Sb3GaSe4Te2 in Cm / DFT (LDA) (remark: doubtful: the gap is so narrow that the bands may be crossed or inverted) / theoretical smallest direct gap: 0.464 eV
anatase HfO2 in I41/amd / HSE06@PBE / theoretical smallest direct gap: 6.452 eV [experiment: HfO2 (phase not stated): smallest direct gap 5.9 eV]
zinc-blende CdSe(110) slab in F-43m, #216, 6.5 Å thin film / HSE06@PBE / theoretical smallest direct gap: 2.293 eV [experiment: bulk CdSe (sphalerite, F-43m): band gap 1.7 eV (300 K, direct)]
BaAg2TiSe4 in I222, (001) surface, 4.2 Å film / DFT-PBEsol / theoretical smallest direct gap: 1.603 eV
CsO(010) slab in Immm, #71, 9.5 Å thin film / DFT (r2SCAN) / theoretical smallest direct gap: 1.620 eV
Y3AlN4(11-20) slab in R-3m, #166, 6.7 Å thin film / HSEsol / theoretical smallest direct gap: 1.860 eV
InGa2N3(100) slab in Cmc2_1, #36, 9.9 Å thin film / HSE06@PBE / theoretical smallest direct gap: 2.349 eV
ordered WS1.5Te0.5 in Pmc2_1, #26 / LDA+SOC / theoretical smallest direct gap: 1.081 eV
LiBC5(010) slab in Amm2, #38, 11.5 Å thin film / DFT-PBE / theoretical smallest direct gap: 1.133 eV
ordered GeS0.5Se0.5 in Pmc2_1, #26, two-dimensional crystal, 3-layer stack / HSE06@PBE / theoretical smallest direct gap: 1.496 eV [experiment: bulk GeS0.5Se0.5 (alloy, Pnma): smallest direct gap 1.38 eV (polarised absorption and photoreflectance)]
ordered Sc0.5Al0.5N(11-20) slab in R-3m, #166, 4.5 Å thin film / DFT (LDA) (remark: doubtful: the gap is so narrow that the bands may be crossed or inverted) / theoretical smallest direct gap: 0.243 eV
InGaSe2 in R3m, sheet, 4 layers / optB88-vdW / theoretical smallest direct gap: 0.634 eV
YAlO3(11-20) slab in R-3c, #167, 8.0 Å thin film / PBE0@PBE / theoretical smallest direct gap: 6.274 eV
GaCl2(001) slab in Pnna, #52, 9.5 Å thin film / HSE06@PBE / theoretical smallest direct gap: 4.886 eV
SnGeS2Se2 in Pm, #6, two-dimensional crystal, 3-layer stack / revPBE+D3(BJ) (remark: doubtful: the gap is so narrow that the bands may be crossed or inverted) / theoretical smallest direct gap: 0.188 eV
ordered Sn0.5Ge0.5(10-10) slab in P6_3mc, #186, H-capped slab of thickness 7.4 Å / rev-vdW-DF2 / theoretical smallest direct gap: 0.555 eV